Simulation summary

SrZnTe2 (#31) | r2SCAN | ΔE_f -1.27 eV/atom
BBi (#2) | r²SCAN+rVV10 | ΔE_f 0.12 eV/atom
Fe3Sb2 (#166) | r²SCAN+rVV10 | ΔE_f 0.06 eV/atom
Y2Rh2IrAuHg2 (#47) | r²SCAN+rVV10 | shear modulus G 51 GPa
LuFe2GeC (#63) | r2SCAN | incompressibility 142 GPa
Bi2PdHfSe6 (#143) | r²SCAN+rVV10 | ΔE_f -0.70 eV/atom
IrGe (#62) | the RPA on formation and cohesion (on r²SCAN's orbitals) | RPA-calculated E_form -0.32 eV/atom | cohesive energy E_coh from ACFDT-RPA 5.87 eV/atom; vs lab value: formation enthalpy -66.21 kJ/mol, or -0.3431 eV/atom (direct synthesis calorimetry)
Ca4TiO5 (R-3m) | r2SCAN | ΔE_f -3.04 eV/atom
Sc2SnO5 (#15) | r²SCAN+rVV10 | net magnetization 0.00 Bohr magnetons per atom
ZnTa2O5 (#141) | r2SCAN | net magnetization 0.00 Bohr magnetons per atom
TiTa2AgZnSn2Ge (#8) | r2SCAN | ΔE_f -0.16 eV/atom
GdIBr (R3m), transition: Curie | HSE06 fit to orders, Monte Carlo | Curie point from an HSE06 fit to magnetic orderings 357 K
Mo5P3 (P21/m) | r²SCAN+rVV10 | volumetric mass density 8.25 g/cc | energy above the lowest-energy combination of other phases 195 meV atom⁻¹ | atomisation energy per atom 5.43 eV/atom | total density of states (TDOS) at E_F 0.56 per eV per atom
Y4GaN5 (#166) | r2SCAN | ΔE_f -1.44 eV/atom
Co2BeGe (P-6m2), (10-11) surface | r2SCAN | surface formation energy 0.96 J/m^2
VRhGe(201) surface (#62) | r2SCAN | work function Φ 4.29 eV
Fe9F31 (#1) | r²SCAN+U | ΔE_f -2.33 eV/atom
MgOs2O6 (#150), element: Os | PBEsol+U+V | average U value from linear response theory 4.75 eV | average intersite interaction V with the ligands from linear-response theory 1.30 eV | d-orbital contribution to the valence band maximum from PBEsol+U+V 28 %
MnFe4SiB2 (I4/mcm), double counting: fixed, bands: r2scan, kelvin: 600 | r²SCAN+DMFT at 600 K with a fixed double counting, paramagnetic | DMFT-calculated electronic gap of the paramagnet 0.0 eV | maximum persistent local moment μ_loc (one Cartesian component, paramagnetic DMFT) 1.43 μ_B | largest DMFT instantaneous local moment m_inst along the spin quantisation axis 2.32 μ_B
Sr3CuNbN4 (#52), no spin | r2SCAN | ΔE_f -0.96 eV/atom
CoGa2TiO6 (#58) | r²SCAN+U | ΔE_f -2.28 eV/atom
CsGa3Te8Cl12 (Pm) | r²SCAN+rVV10 | ΔE_f -0.99 eV/atom
tetragonal FeCr2O4 | r²SCAN+U+rVV10 | incompressibility 198 GPa; vs lab value: FeCr2O4 (chromite, spinel, Fd-3m): bulk modulus 203.3 GPa (single crystal, 298 K, adiabatic)
Fe3Zn3As4 (#12) | r²SCAN+rVV10 | largest site-resolved magnetic moment 2.72 μ_B | saturation magnetization 0.00 T | magnitude of the spin polarisation of the Fermi-level density of states 0.00 % | magnetic energy difference ΔE = E_other − E_FM (lowest-energy other order) -14 meV per magnetic atom